According to r²SCAN+U, Cl6CrMn2 [C2/m] has a volume of 24.1 Å³/atom. According to r²SCAN+U, F4Mn3O2 [P41212] has a volume of 11.5 Å³/atom. According to r²SCAN+rVV10, CsSnSbSe3 [Cm] has a calculated band gap of 1.31 eV. According to r²SCAN, O5OsTl3 [Pmma] has a calculated band gap of 0.64 eV. At the r²SCAN level, Li3TaS4 [P-43m] shows a bulk modulus of 12 GPa. At the r²SCAN+rVV10 level, CsTaN2 [I-42d] shows a net magnetic moment of 0.00 μB/atom. According to r²SCANh, As2Mg3Te2Zn2 [P-4m2] has a volume of 26.2 Å³/atom. At the GGA-PBE level, AsAuEu2 [R-3m] shows a net magnetic moment of 3.48 μB/atom. According to rev-vdW-DF2, LaSbTe [Pnma] has a net magnetic moment of 0.00 μB/atom. At the r²SCAN+rVV10 level, CaMn2O4 [Cmcm] shows a volume of 10.4 Å³/atom. In the lab, CaMn2O4 (Pbcm) shows a volume of 10.91 Å³/atom (300 K, diffraction). At the r²SCAN level, HfNb2Si [I-4] shows a formation energy of -0.48 eV/atom. At the r²SCAN level, La2HgF8 [Immm] shows a volume of 13.1 Å³/atom.